crystal, space group, system, measured, functional, remark, result
Ti3Pd3GeSi2, P-62m, -1.2% biaxial strain in the (0001) plane, -, DFT-PBEsol, -, atomic volume 14.7 Å³/atom
ordered Ge0.5Sn0.5TaC, P3m1, -0.5% biaxial strain in the (0001) plane, -, DFT (LDA), -, density of states N(E) averaged over approximately EF ± 0.2 eV 0.520 states/eV per atom; E(ε) − E(0) 0.649 meV atom⁻¹; mean in-plane stress σ∥ (positive = tensile) -1.211 GPa
V2GeO, Cmmm, at 12 GPa, -, DFT (LDA), -, density of states N(E) averaged over approximately EF ± 0.2 eV 0.585 states/eV per atom
Li2BaTa2O7, I4/mmm, -, -, MACE-MPA-0+D3(BJ) (machine-learned potential), -, atomic volume 12.3 Å³/atom
ordered Zr0.5Ti0.5CoBi, P-4m2, -, -, DFT (LDA), doubtful, conduction-band effective mass 1.94 m₀
rock-salt CsF, Fm-3m, at 1 GPa, -, r²SCAN+rVV10, -, conduction-band effective mass 0.57 m₀
GeSe, -, sheet, -, DFT-PBEsol, -, average in-plane Young's modulus Y2D 46.97 N/m
ordered Ba0.5Ca0.5ZrO3, P4/mmm, -, -, DFT-r2SCAN, -, ρ 5.259 g cm⁻³; average nearest-neighbor distance 2.237 Å; lattice parameter a 4.160 Å; c 8.316 Å; Ba-site bond length averaged over the 12 nearest neighbours 2.983 Å
NaLaSn2O6, Fm-3m, at 5 GPa, -, DFT-r2SCAN, -, lattice parameter a 7.983 Å; ρ 6.466 g cm⁻³; average nearest-neighbor distance 2.161 Å; shortest Sn–neighbor distance in the first coordination shell 1.996 Å; d_max from Sn to its first coordination shell 1.996 Å; volume change -2.632 %
Ga3PAs2, P3m1, "+1.5% biaxial strain in the (0001) plane, other dimensions held", -, GFN1-xTB (tight binding), -, wavenumber of the lowest-lying optical phonon at the Brillouin zone centre (negative if imaginary) 47.64 cm^-1
tetragonal potassium niobium oxide, -, +2.4% uniaxial strain along [100], "unstrained KNbO3 (orthorhombic perovskite, Amm2): highest zone-centre phonon 602 cm⁻¹ (ceramic, 300 K, Raman scattering)", PBEsol+D3(BJ), without LO-TO splitting, top zone-centre optical mode 557 cm^-1
SnGe, P63/mmc, -, -, DFT-PBE, -, average Fermi velocity 9.234 10⁵ m/s
SnZnSSe, Pmc21, -, -, DFT (LDA), -, E_form -0.44 eV atom⁻¹
AlWN2, Imm2, on the lattice of VWN2, -, LAK, -, density of states N(E) averaged over approximately EF ± 0.2 eV 0.279 states/eV per atom; average Fermi velocity 4.204 10⁵ m/s
GeSc2Se2Te2, I-4m2, -0.8% biaxial strain in the (001) plane, -, SevenNet-l3i5 (machine-learned potential), -, atomic volume 26.3 Å³/atom
cadmium metaarsenate, P-31m, +2% biaxial strain in the (0001) plane, -, DFT-PBEsol, -, strain along the (0001) plane normal -1.719 %
osbornite (titanium mononitride), -, +1.5% uniaxial strain along [111], -, DFT-r2SCAN, -, density of states N(E) averaged over approximately EF ± 0.2 eV 0.414 states/eV per atom; average Fermi velocity 7.166 10⁵ m/s; E(ε) − E(0) 2.921 meV atom⁻¹; applied uniaxial stress (σ > 0 for tension) 6.721 GPa
ordered Si0.5Ge0.5, P63/mmc, -, -, DFT-PBEsol, doubtful, density of states N(E) averaged over approximately EF ± 0.2 eV 0.356 states/eV per atom
Ti8CN3, C222, +2% biaxial strain in the (001) plane, -, DFT-PBE, -, density of states N(E) averaged over approximately EF ± 0.4 eV 0.506 states/eV per atom
chromium thiophosphate, -, "2D sheet, +1% biaxial strain in its plane", -, DFT-HSE06, -, ionization potential 6.65 eV
kotoite-type Mg3B2O6, -, -4.5% biaxial strain in the (010) plane, -, DFT-PBEsol, -, computed minimum direct energy gap 5.691 eV
CoNi3Ge2Si2, Pm, +2.4% biaxial strain in the (001) plane, -, DFT-PBEsol, -, computed bandgap energy 0.00 eV
ordered Ga1.5Al0.5O3, Cm, "+2% uniaxial strain along [010], other dimensions held", -, DFT-PBEsol, -, average nearest-neighbor distance 1.864 Å; shortest Al–neighbor distance in the first coordination shell 1.876 Å; d_max from Al to its first coordination shell 2.052 Å
MgCl2, P42/mnm, "+2% biaxial strain in the (001) plane, other dimensions held", -, DFT-PBEsol, -, conduction-band effective mass 0.37 m₀
NbPtSe4, P2/m, -, -, DFT (LDA), -, density of states N(E) averaged over approximately EF ± 0.2 eV 0.617 states/eV per atom
Ba2TiMnSb4, I-4m2, +0.75% shear strain between [110] and [001], -, DFT-PBEsol, doubtful, density of states N(E) averaged over approximately EF ± 0.2 eV 0.522 states/eV per atom; spin polarization near EF -77.85 %; largest on-site spin moment 3.567 Bohr magnetons; E(ε) − E(0) 0.151 meV atom⁻¹; σ_shear 0.214 GPa
WCu, P4/mmm, -1% biaxial strain in the (001) plane, -, DFT-PBEsol, -, density of states N(E) averaged over approximately EF ± 0.2 eV 0.721 states/eV per atom; average Fermi velocity 5.334 10⁵ m/s; E(ε) − E(0) 2.274 meV atom⁻¹; mean in-plane stress σ∥ (positive = tensile) -2.860 GPa
TiTaGe4, F222, +1% biaxial strain in the (100) plane, -, DFT-PBE, -, density of states N(E) averaged over approximately EF ± 0.2 eV 0.358 states/eV per atom; E(ε) − E(0) 2.824 meV atom⁻¹; mean in-plane stress σ∥ (positive = tensile) 2.870 GPa
ordered Zr0.5Ti0.5Se2, -, "2D sheet, +1% biaxial strain in its plane", -, RPBE, -, E(ε) − E(0) 1.653 meV atom⁻¹; avg. in-plane σ2D (tension > 0) 0.705 N/m
Cd2ZnS3, I-4m2, -3% biaxial strain in the (001) plane, -, HSE06@PBE, -, computed minimum direct energy gap 2.173 eV
ordered CuI0.25Cl0.75, P-43m, -1% biaxial strain in the (111) plane, -, GLLB-SC, -, conduction-band effective mass 0.27 m₀
ordered FeSn0.5Si0.5, P-6m2, -, -, revTPSS, -, density of states N(E) averaged over approximately EF ± 0.4 eV 0.768 states/eV per atom; spin polarization near EF -39.84 %; largest on-site spin moment 1.513 Bohr magnetons